First-principles data

crystal & space group & system & experiment & theory & result \\
\hline
Sc₄SeTe₅ & Cm & - & - & rVV10 & calculated minimum vertical band gap 0.415 eV \\
LaCrGe₃ & P6₃/mmc & Sr-on-La substitution (SrLa), with 25% strontium & - & WC & density of states within about 0.4 eV of the Fermi energy 0.342 states/eV per atom; spin polarization around the Fermi energy -17.16 %; total spin moment per cell 5.731 μB; max. atomic spin moment m_s 1.541 μB \\
BaSeS(010) surface & Cc & 4.9 Å thick film & - & HSE06@PBE & calculated minimum vertical band gap 2.764 eV \\
Ge5SiN8 & Pm & neutral Ge vacancy (site 3 of 5), 28-atom cell & - & GGA-PBEsol & avg. 1NN radial relaxation around the defect (+ outward, − inward) 0.009 Å; largest displacement magnitude among host-lattice atoms 0.241 Å \\
4H-SiC & - & Al-on-Si substitution (AlSi) (site 1 of 2), on 1 of 16 sublattice sites & - & GGA-PBE & ΔE_sub 1.60 eV \\
IrCuAl2 & Cmme & Cd substituting for Al (12-fold site), under +1.2% of biaxial strain in the (010) plane (on the ordered crystal's own axes), 1 in 16 & - & GGA-PBEsol & lattice constant a 5.127 Å; cell parameter along the b axis 8.089 Å; cell length c 5.263 Å; mean dopant-site bond length (CN = 12) 2.760 Å; relative change in volume per atom 1.247 % \\
NdRh₂Si₂ & I4/mmm & - & volume 16.48 Å³/atom (diffraction) & MACE-MPA-0 (machine-learned potential) & cell volume per atom 17.3 A^3/atom \\
Zn₆Ga₂AlBN₈ & P1 & - & - & PET-OMAD-S+D3(BJ) (machine-learned potential) & bulk modulus K 104 GPa \\
Al2PSb & Cm & - & - & GGA-PBE & mean separation ⟨d⟩ between aluminum and its 4 closest neighbors 2.541 Å \\
OsSb2 & Pnnm & (100) surface, 14.9 Å film & bulk OsSb2 (Pnnm): band gap 0.21 eV (powder, 298 K, diffuse reflectance) & HSE06 & calculated energy band gap 0.00 eV \\
HfWVC₃(11-20) surface & P3m1 & 9.4 Å thick film & - & GGA-PBE & vacuum work function 4.02 eV \\
Ta₂NbC₃(10-10) surface & P-3m1 & 8.2 Å thick film & - & GGA-PBEsol & surface formation energy 3.62 J m⁻² \\